DFT results

We ran r²SCAN on wolframite-type MoNiO4 in P2/c, No. 13 and found that its largest local magnetic moment (spin contribution) is 1.638 Bohr magnetons and its median photon energy of the optical transitions is 4.698 eV. Experimentally, MoNiO4 (C2/m) has an ordered moment of 1.62 μB (for Ni, 1.5 K, neutron powder diffraction).
When CuAuLa2 in Pmc2_1, No. 26 is calculated with TM (remark: doubtful: it includes the strain energy of another functional's geometry), the enthalpy of formation is -0.4 eV/atom.
We ran r²SCAN+D3(BJ) on Lu2S3 in R-3m, No. 166 and found that its calculated direct band gap is 2.929 eV.
We ran r²SCAN on LaZrAgN in Cmcm (+2% biaxial strain in the (100) plane) and found that its maximum first-shell bond length around zirconium is 2.328 Å and its (100) out-of-plane strain is -1.421 %.